Q: What does LDA give for Al2SiTe (space group I-42d, tetragonal)?
A: The volume is 25.6 Å³/atom.

Q: What does SevenNet-0 (machine-learned potential) give for Ti4MoCu3 (space group P4mm, tetragonal)?
A: The volume is 15.0 Å³/atom.

Q: What does PBE0 give for Ba2CdBi2 (space group Cmc21, orthorhombic)?
A: The volume is 40.1 Å³/atom.

Q: What does HSEsol give for MgCd3S4 (space group P3m1, trigonal) (+3% [0001] uniaxial strain)?
A: The volume is 24.3 Å³/atom.

Task: estimate the SevenNet-l3i5+D3(BJ) (machine-learned potential) result for Ba2ZnO2ClBr (space group I4mm, tetragonal).
Answer: volume 21.3 Å³/atom

Q: What does PET-MAD-S 1.6 (machine-learned potential) give for Zr2V2SnGe (space group Imma, orthorhombic)?
A: The volume is 18.4 Å³/atom.

Q: What does MACE-MPA-0 (machine-learned potential) give for Ta4As5P3 (space group P1, triclinic)?
A: The volume is 17.3 Å³/atom.

Task: estimate the MACE-MPA-0 (machine-learned potential) result for Hf4PbGeAs6 (space group I-42m).
Answer: volume 19.6 Å³/atom

Task: estimate the r²SCAN+SOC result for Hf4Al2SiGe3 (space group Cm).
Answer: volume 17.4 Å³/atom

In experiments on MgCo6P4 (P-6m2), the volume is 11.62 Å³/atom (diffraction).
Q: What does r²SCAN+rVV10 give for MgCo6P4 (space group P-6m2)?
A: The volume is 11.0 Å³/atom.

Q: What does PBEsol give for TbMn2Si2 (space group I4/mmm, tetragonal) (remark: not the ground state)?
A: The volume is 15.0 Å³/atom.

Task: estimate the r²SCAN+SOC result for ZrCu2Sn2 (space group I4/mmm, tetragonal).
Answer: volume 18.9 Å³/atom

Task: estimate the SevenNet-0 (machine-learned potential) result for CoPd3Si8 (space group Pm-3m, cubic).
Answer: volume 15.5 Å³/atom

Task: estimate the HISS result for Ta2VC2Si (space group I4mm, tetragonal).
Answer: volume 13.0 Å³/atom

Task: estimate the PBEsol result for Pb2HfZrO6 (space group Imm2, orthorhombic).
Answer: volume 15.1 Å³/atom

Task: estimate the r²SCAN0+SOC result for Mg2PbGeSb4 (space group I-4, tetragonal).
Answer: volume 33.1 Å³/atom